Simulation summary

| Compound | Symmetry | Functional | Remark | Result | measured |
|---|---|---|---|---|---|
| copper gallium chromium oxide Cu2GaCrO4 | P-3m1 | r²SCAN+U and HSE06 | - | clamped-ion dielectric permittivity ε(∞) 5.20; ionic dielectric constant ε_ion 3.61; refractive index (RI) 2.28; linear birefringence 0.260; R (below E_g) 0.152; α_e 12.1 Å³ per formula unit | - |
| strontium magnesium chromium nitride SrMg2CrN4 | Pmn21 | r²SCAN | - | clamped-ion dielectric permittivity ε(∞) 5.53; ionic dielectric constant ε_ion 6.45; refractive index (RI) 2.35; linear birefringence 0.045; R (below E_g) 0.162; α_e 15.7 Å³ per formula unit | - |
| TiGeO4 | Cmmm | HSE | - | clamped-ion dielectric permittivity ε(∞) 4.88; refractive index (RI) 2.21; linear birefringence 0.224; R (below E_g) 0.142; α_e 7.99 Å³ per formula unit | - |
| szomolnokite (FeSO4·H2O) | C2/c | r²SCAN+U and HSE06 | - | clamped-ion dielectric permittivity ε(∞) 2.62; ionic dielectric constant ε_ion 4.21; refractive index (RI) 1.62; linear birefringence 0.077; R (below E_g) 0.056; α_e 7.71 Å³ per formula unit | refractive index 1.623 (szomolnokite, at 589 nm) |
| alpha-cristobalite gallium orthophosphate | - | HSE | - | clamped-ion dielectric permittivity ε(∞) 2.39; refractive index (RI) 1.55; linear birefringence 0.006; R (below E_g) 0.046; α_e 6.33 Å³ per formula unit | GaPO4 (P3121): electronic permittivity 2.57 (optical); GaPO4 (quartz type, P3121): refractive index 1.603 (at 589 nm) |
| BaAg(SeO3)2 | C2/c | r²SCAN and HSE06 | - | clamped-ion dielectric permittivity ε(∞) 3.59; ionic dielectric constant ε_ion 4.56; refractive index (RI) 1.89; linear birefringence 0.462; R (below E_g) 0.095; α_e 19.6 Å³ per formula unit | - |
| Pr2Fe2O3Se2 | I4/mmm | r²SCAN and PBEsol+U | - | clamped-ion dielectric permittivity ε(∞) 7.12; ionic dielectric constant ε_ion 15.0; refractive index (RI) 2.67; linear birefringence 0.158; R (below E_g) 0.207; α_e 24.6 Å³ per formula unit | - |
| Ba2TeO5 | C2 | r²SCAN | - | clamped-ion dielectric permittivity ε(∞) 2.98; ionic dielectric constant ε_ion 4.94; refractive index (RI) 1.73; linear birefringence 0.070; R (below E_g) 0.071; α_e 15.5 Å³ per formula unit | - |
| Bi2TeS2 | R3m | r²SCAN and r²SCAN+rVV10 | - | clamped-ion dielectric permittivity ε(∞) 15.0; ionic dielectric constant ε_ion 47.3; refractive index (RI) 3.87; linear birefringence 0.939; R (below E_g) 0.347; α_e 28.3 Å³ per formula unit | - |
| rubidium silver uranium selenide RbAgUSe3 | Cmcm | HSE | - | clamped-ion dielectric permittivity ε(∞) 5.89; refractive index (RI) 2.43; linear birefringence 0.517; R (below E_g) 0.173; α_e 25.2 Å³ per formula unit | - |
| BiCr3(BO3)4 | R32 | HSE | - | clamped-ion dielectric permittivity ε(∞) 4.09; refractive index (RI) 2.02; linear birefringence 0.094; R (below E_g) 0.114; α_e 23.9 Å³ per formula unit | - |
| TlTmS2 | R-3m | HSE | - | clamped-ion dielectric permittivity ε(∞) 6.46; refractive index (RI) 2.54; linear birefringence 0.142; R (below E_g) 0.190; α_e 15.3 Å³ per formula unit | - |
| rubidium bichromate | C2/c | r²SCAN | - | clamped-ion dielectric permittivity ε(∞) 2.76; ionic dielectric constant ε_ion 3.48; refractive index (RI) 1.66; linear birefringence 0.093; R (below E_g) 0.062; α_e 17.3 Å³ per formula unit | Rb2Cr2O7 (phase not stated): refractive index 1.74 (at 589 nm, middle principal value) |
| thallium hafnium selenide Tl2HfSe3 | P21/m | HSE | - | clamped-ion dielectric permittivity ε(∞) 8.88; refractive index (RI) 2.98; linear birefringence 0.113; R (below E_g) 0.247; α_e 28.8 Å³ per formula unit | - |
| TlClO3 | R3m | HSE | - | clamped-ion dielectric permittivity ε(∞) 3.10; refractive index (RI) 1.76; linear birefringence 0.130; R (below E_g) 0.076; α_e 8.40 Å³ per formula unit | - |
| C14H20Cl2N2Na2O7S2 | C2 | HSE | - | clamped-ion dielectric permittivity ε(∞) 2.66; refractive index (RI) 1.63; linear birefringence 0.102; R (below E_g) 0.057; α_e 41.8 Å³ per formula unit | - |
| alpha-trimagnesium diarsenide | - | r²SCAN | - | clamped-ion dielectric permittivity ε(∞) 7.08; ionic dielectric constant ε_ion 4.57; refractive index (RI) 2.66; linear birefringence 0.000; R (below E_g) 0.206; α_e 18.9 Å³ per formula unit | - |
| TlCu(SeO4)(OH) | P21/m | HSE | - | clamped-ion dielectric permittivity ε(∞) 3.45; refractive index (RI) 1.86; linear birefringence 0.082; R (below E_g) 0.090; α_e 13.3 Å³ per formula unit | - |
| bismuth tin oxide Bi12SnO20 | I23 | r²SCAN | - | clamped-ion dielectric permittivity ε(∞) 5.72; ionic dielectric constant ε_ion 33.7; refractive index (RI) 2.39; linear birefringence 0.000; R (below E_g) 0.168; α_e 78.8 Å³ per formula unit | - |
| bismuth copper oxide BiCuO2 | P21/m | r²SCAN and r²SCAN+rVV10 | - | clamped-ion dielectric permittivity ε(∞) 6.65; ionic dielectric constant ε_ion 18.7; refractive index (RI) 2.58; linear birefringence 0.291; R (below E_g) 0.195; α_e 9.80 Å³ per formula unit | - |
| α-manganese sulphate | - | r²SCAN+U and HSE06 | - | clamped-ion dielectric permittivity ε(∞) 2.73; ionic dielectric constant ε_ion 5.64; refractive index (RI) 1.65; linear birefringence 0.012; R (below E_g) 0.060; α_e 6.35 Å³ per formula unit | - |
| zinc tin trioxide | R-3c | r²SCAN | has imaginary modes | clamped-ion dielectric permittivity ε(∞) 4.32; refractive index (RI) 2.08; linear birefringence 0.050; R (below E_g) 0.123; α_e 7.15 Å³ per formula unit; maximum polar-mode LO frequency ω_LO 710 1/cm | - |
| Ca2SnGeN4 | Pmn21 | r²SCAN | - | clamped-ion dielectric permittivity ε(∞) 5.54; ionic dielectric constant ε_ion 5.44; refractive index (RI) 2.35; linear birefringence 0.243; R (below E_g) 0.163; α_e 17.5 Å³ per formula unit | - |
| LaCOB | Cm | HSE | - | clamped-ion dielectric permittivity ε(∞) 2.91; refractive index (RI) 1.71; linear birefringence 0.033; R (below E_g) 0.068; α_e 21.6 Å³ per formula unit | - |
| rubidium gold bromide RbAuBr3 | C2/m | r²SCAN and r²SCAN+rVV10 | - | clamped-ion dielectric permittivity ε(∞) 9.90; ionic dielectric constant ε_ion 4.89; refractive index (RI) 3.15; linear birefringence 1.929; R (below E_g) 0.268; α_e 28.9 Å³ per formula unit | - |
| CsHgBr3 | P3121 | r²SCAN and r²SCAN+rVV10 | - | clamped-ion dielectric permittivity ε(∞) 3.99; ionic dielectric constant ε_ion 9.03; refractive index (RI) 2.00; linear birefringence 0.046; R (below E_g) 0.111; α_e 21.4 Å³ per formula unit | - |
| MnIn2TeO8 | Cmmm | r²SCAN+U and HSE06 | - | clamped-ion dielectric permittivity ε(∞) 4.90; ionic dielectric constant ε_ion 10.2; refractive index (RI) 2.21; linear birefringence 0.416; R (below E_g) 0.143; α_e 19.0 Å³ per formula unit | - |
| manganese scandium indium sulfide MnScInS3 | Cmcm | r²SCAN and HSE06 | has imaginary modes | clamped-ion dielectric permittivity ε(∞) 7.96; refractive index (RI) 2.82; linear birefringence 0.037; R (below E_g) 0.227; α_e 22.1 Å³ per formula unit; maximum polar-mode LO frequency ω_LO 384 1/cm | - |
| lithium erbium sulfide LiErS2 | R-3m | r²SCAN | - | clamped-ion dielectric permittivity ε(∞) 5.32; ionic dielectric constant ε_ion 12.7; refractive index (RI) 2.31; linear birefringence 0.204; R (below E_g) 0.156; α_e 11.2 Å³ per formula unit | - |
| sulvanite-type Cu3TaSe4 | P-43m | HSE | - | clamped-ion dielectric permittivity ε(∞) 5.94; refractive index (RI) 2.44; linear birefringence 0.000; R (below E_g) 0.175; α_e 27.0 Å³ per formula unit | - |
| thulium(III) formate | R3m | r²SCAN | - | clamped-ion dielectric permittivity ε(∞) 2.98; ionic dielectric constant ε_ion 4.50; refractive index (RI) 1.73; linear birefringence 0.012; R (below E_g) 0.071; α_e 11.2 Å³ per formula unit | - |
| silver copper tantalum telluride Ag2CuTaTe4 | P-42m | r²SCAN and r²SCAN+rVV10 | - | clamped-ion dielectric permittivity ε(∞) 7.41; ionic dielectric constant ε_ion 0.45; refractive index (RI) 2.72; linear birefringence 0.145; R (below E_g) 0.214; α_e 38.6 Å³ per formula unit | - |